DFT results

With rev-vdW-DF2, we obtain for PtPd2Al in P4/mmm, #123 (remark: without LO-TO splitting) an ω_max(Γ) of 235 cm-1.
With PBEsol, we obtain for MoNi4 in R-3m, #166 (remark: without LO-TO splitting) an ω_max(Γ) of 291 cm-1.
With r2SCAN, we obtain for TiAu2Ga in P63/mmc (on the lattice of TiPt2Ga) a calculated band-gap energy of 0.00 eV.
Calculations on WTi3C4 in P-6m2, #187 with r2SCAN yield an average volume per atom of 10.7 Å³/atom.
With PET-MAD-S 1.6 (machine-learned potential), we obtain for Li4BaSb2 in R-3m, #166 an elastic tensor component C44 of 16.91 GPa, a ν (Hill average) of 0.187, a longitudinal sound velocity vl (polycrystalline) of 3.896 km/s, a polycrystalline transverse sound velocity of 2.417 km/s and an elastic Debye temperature θD of 272.2 K.
With PBEsol, we obtain for MoWO5 in I4mm, #107 an elastic tensor component C33 of 144.3 GPa, an elastic tensor component C44 of 14.94 GPa and a ν (Hill average) of 0.351.
With PBEsol+DMFT, we obtain for CrCuTe4 in P2/m, #10 (under biaxial strain of -1.5% in the (100) plane) a calculated band-gap energy of 0.00 eV.
Calculations on K4SSe in C2/m, #12 with LDA (remark: doubtful) yield an orientationally averaged effective hole mass (harmonic average) of 1.004 m0.
With PBEsol, we obtain for Cs2CaCl2I2 in I4/mmm, #139 (-1.5% uniaxial deformation along [100]) a static k value of 6.7.
With r2SCAN, we obtain for RuSi in Pnma, #62 a near-Fermi-level density of states (DOS, window half-width ≈ 0.2 eV) of 0.647 states/eV per atom.
With r2SCAN, we obtain for LaNiPdAs2 in I-4m2, #119 a near-Fermi-level density of states (DOS, window half-width ≈ 0.2 eV) of 0.366 states/eV per atom.
Calculations on RbNaTe in P4/nmm, #129 with PBEsol yield a GH of 9.01 GPa, a Young's modulus (Voigt–Reuss–Hill average) of 23.00 GPa, an elastic tensor component C11 of 31.75 GPa, an elastic tensor component C12 of 6.33 GPa and an elastic tensor component C13 of 13.12 GPa.
Experimentally, unstrained Sr2Nb2O7 (layered perovskite, Cmc21) has a band gap of 3.9 eV. With CAM-B3LYP, we obtain for Sr2Nb2O7 in C2/m, #12 (in the unit cell of Ca2Nb2O7) a calculated band-gap energy of 8.98 eV.
With r2SCAN, we obtain for TiV3NiZn in I4/mmm an average volume per atom of 13.3 Å³/atom.
Calculations on CuTlTe2 in I-42d, #122 with HSE06 yield an average volume per atom of 31.5 Å³/atom.
Experimentally, Ta (Im-3m) has a band gap of 0 eV (a metal, no gap). Calculations on bcc Ta with PBEsol yield a calculated band-gap energy of 0.00 eV.